AuRhGe2S6 [Pbcn, #60]; r2SCAN+rVV10; formation energy: -0.28 eV/atom
BaTiS3 (barium titanium trisulfide) [Pnma, #62]; QSGW with the vertex; band gap by QSGW with the vertex: 1.14 eV; least direct gap by QSGW with the vertex: 1.14 eV [experimental value: BaTiS3 (quasi-1D hexagonal, P63cm): band gap = 0.35 eV (polarised infrared transmission), band gap = 0.28 eV (optical absorption)]
Fe2PdAl3 [Pmmm]; DFT-r2SCAN; bulk modulus: 143 GPa
Pb2TiO3 [Cm, #8]; r2SCAN+U+rVV10; magnetic moment: 0.00 μB/atom
MnAs (manganese monoarsenide) [P63/mmc, #194]; DFT-r2SCAN; formation energy: -0.31 eV/atom [experimental value: MnAs (NiAs type, P63/mmc): formation enthalpy = -57.7 kJ/mol (298 K)]
Ru2VO5 [Pm, #6]; r2SCAN+U; density: 6.20 g/cm³; energy above competing phases: 260 meV/atom; states at Fermi level: 0.11 per eV per atom
TcTe2O6 [P4bm, #100]; DFT-r2SCAN; density: 5.59 g/cm³; energy above competing phases: 55 meV/atom; cohesive energy: 4.31 eV/atom
GeN [P-1, #2]; DFT-r2SCAN; volume: 13.8 Å³/atom
FeTiAsSe2 [Pm, #6]; r2SCAN+rVV10; density: 5.90 g/cm³; energy above competing phases: 88 meV/atom; cohesive energy: 4.41 eV/atom; states at Fermi level: 0.43 per eV per atom
orthorhombic La-4310 [Cmce, #64]; DFT-r2SCAN; density: 7.15 g/cm³; energy above competing phases: -2 meV/atom; cohesive energy: 6.11 eV/atom; states at Fermi level: 0.11 per eV per atom [experimental value: La4Ni3O10 (Fmmm): density = 7.16 g/cm³ (powder, 298 K, from literature cell parameters, X-ray density)]
InGe [P21/m, #11]; PET-MAD, harmonic, on a structure that the potential relaxed and DFT didn't; lowest optical phonon at Γ (negative if imaginary) by a learned potential: 5 cm⁻¹; highest phonon at Γ without the LO shift by a learned potential: 287 cm⁻¹; lowest phonon among the waves that double the cell (negative if imaginary) by a learned potential: -17 cm⁻¹; most imaginary phonon (negative, or 0 if there is none) by a learned potential: -17 cm⁻¹; top of the phonon spectrum by a learned potential: 287 cm⁻¹
TaSn [I41/amd, #141]; DFT-r2SCAN; formation energy: 0.27 eV/atom
ZrTc [Pm-3m, #221], (211) facet; DFT-r2SCAN; surface energy: 2.54 J/m2
Ge2SiS6 [P42/m, #84]; r2SCAN+rVV10; volume: 23.2 Å³/atom
LiCuMg6O8 [Fm-3m, #225]; DFT-HSE06; formation energy: -2.37 eV/atom
Ge12Si5 [Fd-3m], no spin; DFT-r2SCAN; calculated least direct gap: 1.14 eV